{"compound": "SrEuZr2O6", "space_group": "Imm2", "method": "r²SCAN", "mass density [g/cc]": 6.21, "energy relative to the most stable decomposition products [meV/atom]": 8, "energy of cohesion [eV atom⁻¹]": 6.81}
{"compound": "Au₆IBr₃", "space_group": "Cmcm", "method": "HSE06", "calculated energy band gap [eV]": 1.97}
{"compound": "HgSe", "space_group": "I4/m", "method": "r2SCAN+rVV10", "mean atomic volume [Å³ per atom]": 31.2, "expt.": "HgSe (F-43m): volume 28.07 Å³/atom (diffraction)"}
{"compound": "C₃PN₃", "space_group": "R3m", "method": "r2SCAN+D4", "magnetic moment [Bohr magnetons per atom]": 0.00}
{"compound": "ZnSrSi₂N₄", "space_group": "P6₃22", "method": "r²SCAN", "mean atomic volume [Å³ per atom]": 13.3}
{"compound": "ScHgRbF₆", "space_group": "Pmmm", "method": "HSE06", "calculated minimum direct band gap [eV]": 5.19}
{"compound": "Np2AsPo", "space_group": "R-3m", "method": "PBE", "calculated energy band gap [eV]": 0.00}
{"compound": "NbBi₂Br₂", "space_group": "I4/mmm", "method": "PBE", "mean atomic volume [Å³ per atom]": 39.6}
{"compound": "Al₂Au₃Ca", "space_group": "P6/mmm", "method": "r²SCAN", "mean atomic volume [Å³ per atom]": 19.5}
{"compound": "Sr3BiO3I3", "space_group": "P21/m", "method": "HSE06", "calculated energy band gap [eV]": 4.87}
{"compound": "ThEuB₄C₄", "space_group": "P4/m", "method": "r²SCAN", "mean atomic volume [Å³ per atom]": 11.2}
{"compound": "AgRbF₄", "space_group": "C2/m", "method": "r²SCAN", "magnetic moment [Bohr magnetons per atom]": 0.00}
{"compound": "K5Ni2F12", "space_group": "P4/m", "method": "r2SCAN+U", "mass density [g/cc]": 3.07, "energy relative to the most stable decomposition products [meV/atom]": 3}
{"compound": "ZrCuNaS₃", "space_group": "Cmcm", "method": "r²SCAN", "mass density [g/cc]": 3.87, "energy of cohesion [eV atom⁻¹]": 4.67}
{"compound": "Cu₂CaSr₂Tl₂O₈", "space_group": "I4/mmm", "method": "r²SCAN", "magnetic moment [Bohr magnetons per atom]": 0.00}
{"compound": "MnCoF₄", "space_group": "P2/m", "method": "r2SCAN+U", "mass density [g/cc]": 4.26, "energy relative to the most stable decomposition products [meV/atom]": 46}
{"compound": "Ta2BeB", "space_group": "Amm2", "method": "PBE", "mean atomic volume [Å³ per atom]": 12.1}
{"compound": "Cu₂YC₂", "space_group": "I4/mmm", "method": "r²SCAN", "heat of formation [eV atom⁻¹]": 0.13}
{"compound": "SbTeI", "space_group": "C2/m", "method": "r2SCAN+rVV10", "heat of formation [eV atom⁻¹]": -0.26, "expt.": "formation enthalpy -55.9 kJ/mol, or -0.193 eV per atom (at 298 K, by electromotive force measurements)"}
{"compound": "BaLaAgTe3", "space_group": "Cmcm", "method": "r2SCAN+rVV10", "shear elastic modulus [GPa]": 15, "Young modulus [GPa]": 39}
{"compound": "Lu₂O₆S", "space_group": "C2/c", "method": "HSE06", "calculated minimum direct band gap [eV]": 7.32}
{"compound": "K2NbClF6", "space_group": "Fmm2", "method": "r2SCAN+rVV10", "heat of formation [eV atom⁻¹]": -3.17}
{"compound": "MnBe₂I₆", "space_group": "Ibam", "method": "r2SCAN+U+rVV10", "mean atomic volume [Å³ per atom]": 36.4}
{"compound": "Li₇N₂Cl", "space_group": "C2/c", "method": "HSE06", "calculated energy band gap [eV]": 2.23}
{"compound": "BaAg2SiSe4", "space_group": "I-42m", "method": "HSE06", "calculated energy band gap [eV]": 1.24, "expt.": "band gap 1.83 eV (tetragonal)"}
{"compound": "Ti₂CaBaO₆", "space_group": "I4mm", "method": "r²SCAN", "mass density [g/cc]": 4.92, "energy of cohesion [eV atom⁻¹]": 6.43}
{"compound": "V₂SBr₄", "space_group": "C2/c", "method": "r2SCAN+U+rVV10", "largest local moment [μB]": 1.82, "μ_0M_s [T]": 0.00, "energy of the lowest non-ferromagnetic order relative to the ferromagnetic state [meV per magnetic atom]": -4}
{"compound": "Be₂NiB₂", "space_group": "I4/mmm", "method": "r²SCAN", "magnetic moment [Bohr magnetons per atom]": 0.00}
{"compound": "Mo₃CsTe₆", "space_group": "P-1", "method": "r²SCAN", "mean atomic volume [Å³ per atom]": 33.4}
{"compound": "double perovskite ReFeCa₂O₆", "method": "r²SCAN", "heat of formation [eV atom⁻¹]": -2.38}
{"compound": "CrN", "space_group": "P-6m2", "method": "PBE", "mean atomic volume [Å³ per atom]": 8.1, "expt.": "CrN (Fm-3m): volume 8.92 Å³/atom (diffraction)"}
{"compound": "Pb₃Mg₄Cs₄", "space_group": "I4/mmm", "method": "r²SCAN", "mean atomic volume [Å³ per atom]": 45.8}